Calculated properties

| Compound | Space group | Case | Functional | Volume per atom [Å³ per atom] | experimental value |
|---|---|---|---|---|---|
| ZrTaAlC | No. 164 | - | MACE-MPA-0 (machine-learned potential) | 15.7 | - |
| CoNi2Cu | R3m | -1.2% uniaxial strain along [11-20] | PET-OMat-S (machine-learned potential) | 11.0 | - |
| GeZrO3 | No. 221 | - | DFT-PBE | 14.0 | - |
| Sr2ZrSnO6 | No. 87 | ε_biax = +1.5% in the (001) plane | DFT-r2SCAN | 13.9 | - |
| In2AlP2Sb | No. 119 | ε_biax = +0.75% in the (001) plane | PET-MAD-S 1.6 (machine-learned potential) | 26.7 | - |
| GaBSb2 | No. 160 | - | DFT-PBE | 23.9 | - |
| ordered MoSe1.25S0.75 | No. 8 | uniaxially strained by -0.5% along [010] | rev-vdW-DF2 | 19.5 | - |
| zirconium monosilicide (ZrSi) | No. 225 | - | PET-OMat-S (machine-learned potential) | 19.7 | ZrSi (Cmcm): volume = 17.49 Å³/atom (diffraction) |